Simulation summary

Within r²SCAN, Bi1 O1 S1 [I4/mmm] is found to have a minimum optical phonon frequency ω_min at the Γ point (imaginary modes negative) of 55.73 cm-1.
δ-Pd2Al3 (+1% biaxial strain parallel to (11-20)) was studied in PBEsol (remark: without LO-TO splitting), where its ω_max(Γ) equals 327 cm-1.
Within r2SCAN+D4, Ca1 Cd1 S4 Zn2 [Amm2] (+0.75% uniaxial strain parallel to [100]) is found to have a direction-averaged optical dielectric constant of 5.012 and a static refractive index n(0) averaged over directions of 2.239.
Cr7 Ge1 [Pm-3] (-0.5% biaxial strain parallel to (001)) was studied in r²SCAN, where its average DOS within approximately ±0.2 eV of the Fermi level equals 0.762 states/eV per atom, its total energy per atom referenced to zero strain equals 1.009 meV per atom and its average of the two in-plane principal stresses (tension taken as positive) equals -2.847 GPa.
ordered Ga0.25Al0.75N [R3m] was studied in BEEF-vdW, where its mean atomic volume equals 11.0 Å^3/atom.
Within r²SCAN, Br1 Fr6 I1 Se2 [P-6m2] is found to have a theoretical E_g^dir of 1.781 eV.
F5 Fr2 Zn1 [P4/mmm] (-2% uniaxial strain parallel to [110]) was studied in HSE06 (remark: doubtful: the average over energy may be far from the value at the Fermi level itself, and can even change the other way), where its average DOS within approximately ±0.2 eV of the Fermi level equals 0.688 states/eV per atom.
Nb1 S4 Sc1 [C2/m] was studied in PBEsol, where its ΔE_f equals -1.20 eV per atom.
Within LDA, O1 Ti2 Zr1 [Cmmm] is found to have a mean atomic volume of 14.0 Å^3/atom.
Within HSE06, Nb4 W1 [P-1] is found to have an average DOS within approximately ±0.4 eV of the Fermi level of 0.958 states/eV per atom.
Ca1 O1 (+0.8% uniaxial strain parallel to [110]) was studied in HSE06, where its theoretical energy band gap equals 5.29 eV. When unstrained Ca1 O1 (Fm-3m) is measured, the band gap is 7.0 eV.
Within PBEsol, ordered Sc0.75In0.25N [Pm-3m] (at a pressure of 2.5 GPa) is found to have a mean atomic volume of 11.4 Å^3/atom.
Within PET-OMat-S (machine-learned potential), La2 P2 Pd1 Pt1 [P-6m2] (-2% biaxial strain parallel to (0001)) is found to have a total energy per atom referenced to zero strain of 11.28 meV per atom and an average of the two in-plane principal stresses (tension taken as positive) of -4.121 GPa.
Within HSE06, tetragonal SrTiO3 [I4/mcm] is found to have a lattice parameter a of 5.504 Å, a unit-cell parameter c of 7.795 Å, a volumetric mass density of 5.160 g/cm^3, a mean NN distance of 2.097 Å, a shortest Ti–neighbor distance in the first coordination shell of 1.948 Å and a maximum distance from Ti to its first-shell neighbors of 1.949 Å. Experimentally, it has a = 5.507, c = 7.796 Å (50 K). Experimentally, SrTiO3 (Pm-3m) has a density of 5.13 g/cm³ (specific gravity).
Within PET-MAD-S 1.6 (machine-learned potential), Si1 Zn2 [Fm-3m] (-2% biaxial strain parallel to (001)) is found to have a total energy per atom referenced to zero strain of 3.660 meV per atom and an average of the two in-plane principal stresses (tension taken as positive) of -1.798 GPa.
Within SevenNet-0+D3(BJ) (machine-learned potential), Al2 Li1 Nb1 O6 [R3] is found to have a minimum optical phonon frequency ω_min at the Γ point (imaginary modes negative) of 208.3 cm-1.
Within PET-MAD-S 1.6 (machine-learned potential), Br3 Fr2 I2 Li3 [C2/m] is found to have a ΔE_f of -1.79 eV per atom.
Within GLLB-SC, Bi1 O3 Sb1 [Pna21] (+3% uniaxial strain parallel to [100]) is found to have a theoretical energy band gap of 4.18 eV.
Cl6 In2 K1 Y1 [R3] was studied in PBEsol, where its single-crystal elastic constant C33 equals 12.11 GPa, its single-crystal elastic constant C44 equals 5.88 GPa, its polycrystalline Poisson's ratio ν (Hill average) equals 0.384, its longitudinal sound velocity v_l (polycrystalline) equals 2.554 km/s, its polycrystalline shear wave velocity equals 1.108 km/s and its Debye temperature from elastic constants equals 117.3 K.
Ba3 Se2 Te1 [P-3m1] was studied in SOGGA, where its minimum optical phonon frequency ω_min at the Γ point (imaginary modes negative) equals 59.71 cm-1.
C4 Si3 Ti1 [Amm2] was studied in GFN1-xTB (tight binding) (remark: without LO-TO splitting), where its ω_max(Γ) equals 734 cm-1.
Within HSE06, Al1 B1 N2 [Cm] (-0.5% biaxial strain parallel to (100)) is found to have a theoretical energy band gap of 4.34 eV.
rock-salt CaTe [Fm-3m] was studied in HSE06, where its theoretical energy band gap equals 2.34 eV. In the lab, it shows an optical gap of 4.1 eV.
Cd3 Ga1 In2 P3 Se3 [Cm] (+1.6% biaxial strain parallel to (010)) was studied in HSE06, where its minimum optical phonon frequency ω_min at the Γ point (imaginary modes negative) equals 50.08 cm-1.